[HSE06 hybrid DFT] Ge2TeS (R3m): computed band gap = 0.83 eV
[r2SCAN meta-GGA] cuspidine-type Gd4Ga2O9: computed band gap = 4.13 eV
[HSE06 hybrid DFT] Sn(SeO4)2 (P-3): computed band gap = 3.99 eV
[HSE06 hybrid DFT] Hf7N8 (P-1): computed band gap = 0.00 eV
[r2SCAN meta-GGA] Mg2Ga2Se5 (P-3m1): computed band gap = 0.92 eV
[GW (G₀W₀@HSE06)] beta-AgVO3 (Cm), start: HSE06: computed band gap = 3.03 eV
[HSE06 hybrid DFT] Y3WO7 (C2221): computed band gap = 1.34 eV
[HSE06 hybrid DFT] huntite-type TbGa3(BO3)4 (remark: 4f levels left out): computed band gap = 6.74 eV
[HSE06 hybrid DFT] Be8CoAl8Si7N24 (P1): computed band gap = 2.38 eV
[HSE06 hybrid DFT] Ba15SrHf4Ti12O48 (R3m): computed band gap = 4.29 eV
[G0W0 with spin-orbit coupling] NaLaPdO3 (P-1): computed band gap = 3.39 eV
[DD-RSH-CAM with spin-orbit coupling] InP: computed band gap = 1.35 eV; vs experiment: band gap = 1.42 eV
[HSE06 hybrid DFT] CaGa2I6 (R3): computed band gap = 3.32 eV
[HSE06 hybrid DFT] spinel CdGa2O4 (Fd-3m): computed band gap = 3.41 eV; vs experiment: band gap = 3.5 eV (powder, diffuse reflectance)
[HSE06 hybrid DFT] rhombohedral BaCN2: computed band gap = 3.28 eV
[G0W0 with spin-orbit coupling] BaSr2MgSi2O8 (P-3m1): computed band gap = 7.85 eV
[DD-r2SCANH with spin-orbit coupling] RuTeSe (P213): computed band gap = 0.86 eV
[evGW0] high-temperature Ru2Ge3: computed band gap = 0.90 eV; vs experiment: band gap = 0.34 eV (tetragonal high-temperature phase, high-temperature phase, gap derived from resistivity, resistivity vs temperature)
[r2SCAN+rVV10] Al5Sb3Te3 (Pmm2): computed band gap = 1.17 eV
[GW (G₀W₀@r2SCAN)] La12Y11BiO24(O2)12 (Cm), start: r²SCAN: computed band gap = 5.68 eV
[r2SCANh] CaZn2As2 (P-3m1): computed band gap = 1.38 eV
[r2SCAN meta-GGA] MgHf15Si16 (Cm): computed band gap = 0.00 eV
[HSE06 hybrid DFT] Cu2CdSnTe3S (Cm): computed band gap = 0.72 eV
[HSE06 hybrid DFT] Ba2ZnP2 (Ibam): computed band gap = 1.26 eV